Calculated properties

Ag1 P1 Sr2 (R-3m, rhombohedral) by r2SCAN meta-GGA -> G 17 GPa, Young's modulus (Y) 42 GPa
Ca5 Te3 (I4/mmm, tetragonal) by r²SCAN+rVV10 -> G 20 GPa, Young's modulus (Y) 49 GPa
Au1 Pd1 Sb3 (Pm, monoclinic) by r2SCAN meta-GGA -> G 17 GPa, Young's modulus (Y) 48 GPa
Si37 Tc11 W9 Zn3 (P4, tetragonal) by r2SCAN meta-GGA -> G 161 GPa, Young's modulus (Y) 391 GPa
CrVO3 (R32) by r²SCAN+U -> G 56 GPa, Young's modulus (Y) 155 GPa
aluminium nitride (R-3, rhombohedral) by r2SCAN meta-GGA -> G 95 GPa, Young's modulus (Y) 243 GPa [lab value: AlN (P63mc): shear modulus = 130 GPa (polycrystal, ultrasonic); AlN (hexagonal, P63mc): Young's modulus = 350 GPa (ceramic)]
Co1 Nd1 Si2 (Cmcm, orthorhombic) by r2SCAN meta-GGA -> G 67 GPa, Young's modulus (Y) 171 GPa
V4Au2C3 (R-3m) by r2SCAN meta-GGA -> G 85 GPa, Young's modulus (Y) 226 GPa
Li1 Lu1 O2 (R-3m, rhombohedral) by r2SCAN meta-GGA -> G 49 GPa, Young's modulus (Y) 126 GPa
Rh2 Te1 Zn1 (R-3m, rhombohedral) by r2SCAN meta-GGA -> G 39 GPa, Young's modulus (Y) 107 GPa
As6 Ir7 Sc4 (Im-3m, cubic) by r2SCAN meta-GGA -> G 66 GPa, Young's modulus (Y) 178 GPa
Ca3 Hf1 Zn10 (Immm, orthorhombic) by r2SCAN meta-GGA -> G 34 GPa, Young's modulus (Y) 87 GPa
KPd2 (Fd-3m) by r2SCAN meta-GGA -> G 34 GPa, Young's modulus (Y) 89 GPa
H3 I1 Li2 O6 (P6_3, hexagonal) by r²SCAN+rVV10 -> G 24 GPa, Young's modulus (Y) 62 GPa
Cs5 Nb12 O32 (C2/m, monoclinic) by r2SCAN meta-GGA -> G 22 GPa, Young's modulus (Y) 58 GPa
Fe1 Hf1 Mn2 Si1 Ti1 (Cmc2_1, orthorhombic) by r2SCAN meta-GGA -> G 88 GPa, Young's modulus (Y) 212 GPa